Simulation summary

MACE-MPA-0 (machine-learned potential) gives Li2RuO3 [Immm] (remark: without LO-TO splitting) a top zone-centre optical mode of 485 1/cm. Experiment gives Li2RuO3 (monoclinic dimerized honeycomb (valence bond crystal), P21/m) a highest zone-centre phonon of 700 cm⁻¹ (single crystal, 300 K, infrared reflectance with Lorentz fit). PET-MAD-S 1.6 (machine-learned potential) gives Pd$_2$TiMg [No. 65] (remark: without LO-TO splitting) a top zone-centre optical mode of 288 1/cm.